{"formula": "hexagonal Sn₂Zn₃Rh₂", "sg": "P6₃/mmc, no. 194", "xc": "r2SCAN", "formation energy [eV/atom]": -0.4}
{"formula": "tetragonal Bi₂Sr₃BaO", "sg": "I4mm, no. 107", "xc": "r2SCAN", "density [g/cm³]": 5.95, "energy above competing phases [meV/atom]": -3, "cohesive energy [eV/atom]": 3.86}
{"formula": "(311)-oriented cubic ZrAg₃Te₄ surface", "sg": "P4̄3m, no. 215", "xc": "r2SCAN+rVV10", "surface energy [J/m2]": 0.5}
{"formula": "rhombohedral ZrSc₈N₆", "sg": "R3̄, no. 148", "xc": "r2SCAN", "density [g/cm³]": 4.16, "energy above competing phases [meV/atom]": 30, "cohesive energy [eV/atom]": 6.18, "states at Fermi level [per eV per atom]": 0.33}
{"formula": "hexagonal FeNbB", "sg": "P6̄2m, no. 189", "xc": "r2SCAN", "magnetic moment [μB/atom]": 0.1}
{"formula": "(311)-oriented cubic Ir₄Sc₁₁ surface", "sg": "Fm3̄m, no. 225", "xc": "r2SCAN", "surface energy [J/m2]": 1.6}
{"formula": "spinel In₂CdO₄", "xc": "derived from HSE06, and from the study of doping limits (r2SCAN, against HSE06's band edges)", "span between the two doping limits [eV]": 2.08}
{"formula": "Cu3Ag2", "sg": "P4/m", "xc": "r2SCAN", "bulk modulus [GPa]": 131}
{"formula": "monoclinic SnHgCu₂SeS₃", "sg": "Cm, no. 8", "xc": "HSE06", "calculated band gap [eV]": 0.6}
{"formula": "rhombohedral Hf₁₅MnZn₁₆O₄₈", "sg": "R3, no. 146", "xc": "r2SCAN", "shear modulus [GPa]": 78, "Young's modulus [GPa]": 206}
{"formula": "Mn3Ga2O8", "sg": "C2/m", "xc": "HSE06", "calculated least direct gap [eV]": 3.07}
{"formula": "monoclinic Y₂CaTe₄", "sg": "P2/m, no. 10", "xc": "r2SCAN", "shear modulus [GPa]": 23, "Young's modulus [GPa]": 57}
{"formula": "orthorhombic Rh₃Si₄", "sg": "Pnma, no. 62", "xc": "r2SCAN", "magnetic moment [μB/atom]": 0.0}
{"formula": "RbUBr6", "sg": "R-3", "case": "(11-20) surface, slab: large", "xc": "r2SCAN", "adsorption energy of CO by r2SCAN [eV]": -0.17}
{"formula": "monoclinic AuAgTe", "sg": "C2/m, no. 12", "xc": "r2SCAN", "density [g/cm³]": 9.32, "energy above competing phases [meV/atom]": 2, "cohesive energy [eV/atom]": 2.94, "states at Fermi level [per eV per atom]": 0.08}
{"formula": "orthorhombic CuGeAsTe", "sg": "Pmn2₁, no. 31", "case": "neutral Cu vacancy", "xc": "r2SCAN+rVV10", "change of the net moment by a vacancy [μB]": 0.00}
{"formula": "Zn3BeS4", "sg": "I-42m", "xc": "r2SCAN+rVV10", "volume [Å³/atom]": 18}
{"formula": "tetragonal Sc₂La₂Si₂O", "sg": "I4/mmm, no. 139", "xc": "r2SCAN", "volume [Å³/atom]": 22}
{"formula": "monoclinic CoMgGe₂O₆", "sg": "C2/c, no. 15", "xc": "HSE06", "calculated least direct gap [eV]": 3.27}
{"formula": "(112̄3)-oriented rhombohedral Ni₉ScU₂ surface", "sg": "R3m, no. 160", "xc": "r2SCAN", "surface energy [J/m2]": 2.2}
{"formula": "orthorhombic InSbSe₃", "sg": "Pnma, no. 62", "case": "Hf on the Sb site", "xc": "a hydrogen-like model (on r2SCAN's band mass)", "remark": "a hydrogen-like estimate", "defect's donor level by HSE06, below the conduction-band bottom [eV]": 0.01, "defect's deepest level by HSE06, from the nearer band edge [eV]": 0.01}
{"formula": "HfTeSe", "sg": "P3m1", "xc": "HSE06 with spin-orbit coupling", "calculated band gap [eV]": 0.0}
{"formula": "Cs4BaI6", "sg": "R-3c", "xc": "r2SCAN+rVV10", "bulk modulus [GPa]": 11}
{"formula": "Ca8La8CdCo7Nb8O48", "sg": "P1", "xc": "r2SCAN+U", "magnetic moment [μB/atom]": 0.0}
{"formula": "brannerite-type V₂ZnO₆", "sg": "C2/m, no. 12", "experimental value": "V2ZnO6 (C2): volume = 11.07 Å³/atom (diffraction)", "xc": "r2SCAN+rVV10", "volume [Å³/atom]": 11}
{"formula": "(101̄1)-oriented rhombohedral Ni₃Gd surface", "sg": "R3̄m, no. 166", "xc": "r2SCAN", "surface energy [J/m2]": 1.8}
{"formula": "tetragonal InZn₂AgTe₄", "sg": "I4̄2m, no. 121", "xc": "r2SCAN+rVV10", "hole mass in the heaviest direction [mₑ]": 0.54, "holes' distance to the next band at their edge [eV]": 0.00, "holes' least distance to the next band, among the states near their edge [eV]": 0.00, "distance from the holes' edge to the other spin's [eV]": 0.00}
{"formula": "monoclinic MgTi₂O₁₀P₂", "sg": "P2₁/c, no. 14", "xc": "r2SCAN", "formation energy [eV/atom]": -2.9}
{"formula": "ScIrO4", "sg": "P21/c", "xc": "r2SCAN", "bulk modulus [GPa]": 193}
{"formula": "monoclinic ZrSc₅N₄", "sg": "C2/m, no. 12", "case": "neutral N vacancy", "xc": "r2SCAN", "change of the net moment by a vacancy [μB]": 0.00}
{"formula": "monoclinic SiO₂", "sg": "Cm, no. 8", "experimental value": "SiO2 (alpha quartz, P3121): formation enthalpy = -910.94 kJ/mol", "xc": "r2SCAN+rVV10", "formation energy [eV/atom]": -3.0}
{"formula": "MgVO3", "sg": "Cmcm", "xc": "HSE06", "static dielectric constant": 6}